Calculated properties

As measured, unstrained CrSi (P213) has a volume of 12.33 Å³/atom (diffraction). According to DFT (PBEsol), CrSi (P21/c) (-2% uniaxial strain along [100]) has a V/N of 11.5 A^3/atom. According to SevenNet-l3i5+D3(BJ) (machine-learned potential), orthorhombic Au2GeSe3 (Cmc21, #36) has a V/N of 24.1 A^3/atom. In the lab, C12H8AgN5O3 (C2) at ambient pressure shows a volume of 11.46 Å³/atom (293 K, diffraction). At the CHGNet 0.3.0+D3(BJ) (machine-learned potential) level, monoclinic C12H8AgN5O3 (C2, #5) (under an applied pressure of 6 GPa) shows a V/N of 8.4 A^3/atom. At the r2SCAN meta-GGA level, Ba3SrNi4O8 (Imm2) shows a V/N of 15.3 A^3/atom. According to r2SCAN meta-GGA, rhombohedral Y4N3 (R-3m, #166) has a V/N of 17.3 A^3/atom. At the HSE06 hybrid DFT level, V10Ru (C2/m) shows a V/N of 13.0 A^3/atom. According to MACE-MPA-0 (machine-learned potential), orthorhombic InPd2Pt3 (Fddd, #70) has a V/N of 16.2 A^3/atom. Experimentally, PdV3 (Pm-3n) has a volume of 14.07 Å³/atom (diffraction). At the r²SCAN+D3(BJ)+SOC level, A15 PdV3 (Pm-3n, #223) shows a V/N of 13.4 A^3/atom. At the PET-OMat-S (machine-learned potential) level, orthorhombic AlGa3PAs3 (Pmm2, #25) (+1.5% uniaxial strain parallel to [100]) shows a V/N of 23.2 A^3/atom. At the DFT-LDA level, cubic Al2Ni (Fm-3m, #225) shows a V/N of 14.3 A^3/atom. According to HSE06 hybrid DFT, orthorhombic Hg2CdMg2Te5 (F222, #22) has a V/N of 34.7 A^3/atom. According to HSE06 hybrid DFT, PbCd4S3Se2 (Imm2) has a V/N of 28.7 A^3/atom. According to r2SCAN meta-GGA, rhombohedral Ru5Ti2 (R-3m, #166) has a V/N of 14.4 A^3/atom. According to BEEF-vdW, tetragonal Al5CoFe4 (P4/mmm, #123) has a V/N of 11.8 A^3/atom. According to r2SCAN meta-GGA, cubic Zn3CoLa (Pm-3m, #221) (under an applied pressure of 5 GPa) has a V/N of 18.3 A^3/atom. According to r²SCAN+D3(BJ), triclinic C27H20OS2 (P-1, #2) has a V/N of 10.2 A^3/atom. At the HSE06 hybrid DFT level, tetragonal Li2IrMg (P4/mmm, #123) shows a V/N of 14.7 A^3/atom. According to r²SCAN+D3(BJ), trigonal Sn4S5Se2Te (P3m1, #156) has a V/N of 24.9 A^3/atom. At the DFT (PBEsol) level, trigonal Ga3Sr3Si2SbO14 (P321, #150) shows a V/N of 13.1 A^3/atom. In experiments on NiCO3 (R-3c), the volume is 9.05 Å³/atom (diffraction). According to MACE-MPA-0 (machine-learned potential), rhombohedral NiCO3 (R-3c, #167) (remark: not the ground state) has a V/N of 9.2 A^3/atom. At the AM05 level, PdPt2AgO6 (Cmmm) shows a V/N of 11.6 A^3/atom. At the HSE06 hybrid DFT level, orthorhombic CuAgIr4 (Amm2, #38) (-1.2% uniaxial strain parallel to [010]) shows a V/N of 14.1 A^3/atom. At the SG4 level, tetragonal ScYS (P4/nmm, #129) shows a V/N of 19.3 A^3/atom. According to DFT (PBEsol), rhombohedral Co3U (R-3m, #166) (+4.5% (0001) biaxial strain) has a V/N of 13.4 A^3/atom. According to DFT (PBEsol), V4Nb5 (I4/mmm) has a V/N of 15.5 A^3/atom. Experimentally, Ba2LaRuO6 (P-1) has a volume of 15.59 Å³/atom (diffraction). According to r2SCAN meta-GGA, Ba2LaRuO6 (R-3) has a V/N of 15.7 A^3/atom. Experimentally, C6H16Cu2N2O12 (P-1) at ambient pressure has a volume of 9.22 Å³/atom (293 K, diffraction). At the MACE-MPA-0+D3(BJ) (machine-learned potential) level, triclinic C6H16Cu2N2O12 (P-1, #2) (under an applied pressure of 1.5 GPa) shows a V/N of 8.9 A^3/atom. At the r²SCAN+D3(BJ) level, rhombohedral YScAsSb (R3m, #160) shows a V/N of 24.5 A^3/atom. According to DFT (PBEsol), SrAg2GeS4 (Pmn21) has a V/N of 23.5 A^3/atom. According to EAM (force field), tetragonal MoZr7 (I4/mmm, #139) has a V/N of 21.9 A^3/atom. At the DFT (PBEsol) level, triclinic Al12NiCo (P-1, #2) (+1.2% uniaxial strain parallel to [001]) shows a V/N of 15.2 A^3/atom. At the GFN1-xTB (tight binding) level, tetragonal AlPd7 (I4/mmm, #139) shows a V/N of 15.4 A^3/atom.